First-principles data

Q: What does r²SCAN give for Cd4SSe2Te [Amm2, #38]?
A: The formation energy is -0.7 eV per atom.

Q: What does LDA give for intermetallic Hf4Mn3Ir [Pmmm, #47] (remark: doubtful: it includes the strain energy of another functional's geometry)?
A: The formation energy is -0.4 eV per atom.

Q: What does SevenNet-0 (machine-learned potential) give for the cesium gold zinc selenide CsAuZnSe2 [Cmme, #67]?
A: The formation energy is -0.7 eV per atom.

Q: What does SOGGA give for intermetallic Y2ScCu3 [P4/mmm, #123] (remark: doubtful: it includes the strain energy of another functional's geometry)?
A: The formation energy is -0.2 eV per atom.

Q: What does r²SCAN give for intermetallic BaLa2Pt [R-3m, #166]?
A: The formation energy is -0.6 eV per atom.

Q: What does rev-vdW-DF2 give for a two-dimensional crystal of Mo5S7SeTe2 [Cm, #8] (1-layer) (remark: doubtful: it includes the strain energy of another functional's geometry)?
A: The formation energy is -0.8 eV per atom.

Task: estimate the GGA-PBEsol result for intermetallic Pd10ZnAg [C2/m, #12].
Answer: formation energy -0.1 eV per atom

In the lab, BaMoO4 (I41/a) shows a formation enthalpy of -1550 kJ/mol (scheelite, tetragonal, powder, 298.15 K, solution calorimetry).
Q: What does GGA-PBEsol give for tetragonal barium molybdate(VI)?
A: The formation energy is -2.6 eV per atom.

Task: estimate the MACE-MPA-0 (machine-learned potential) result for the lutetium scandium oxide LuScO2 [R-3m, #166].
Answer: formation energy -3.1 eV per atom

Task: estimate the HSE result for intermetallic Zr5Al [P-62m, #189] (remark: doubtful: it includes the strain energy of another functional's geometry).
Answer: formation energy -0.2 eV per atom

Q: What does GGA-PBEsol give for In2Al3Ga3P6Sb2 [Cm, #8]?
A: The formation energy is -0.3 eV per atom.

Q: What does optB86b-vdW give for Mn4FeNi15 [P4/mmm] (remark: doubtful: it includes the strain energy of another functional's geometry)?
A: The formation energy is -0.1 eV per atom.

Q: What does SevenNet-l3i5 (machine-learned potential) give for intermetallic Fe8Al3 [R-3m, #166]?
A: The formation energy is -0.3 eV per atom.

Task: estimate the GAM result for Nb2Co2GaAs [I-42d] (remark: doubtful: it includes the strain energy of another functional's geometry).
Answer: formation energy 0.0 eV per atom

Task: estimate the SevenNet-l3i5 (machine-learned potential) result for MnIr4 [I4/m] (remark: not the ground state).
Answer: formation energy -0.1 eV per atom

Q: What does r²SCAN give for Ag2N2C2SO [Pm, #6] (remark: doubtful: it includes the strain energy of another functional's geometry)?
A: The formation energy is 0.0 eV per atom.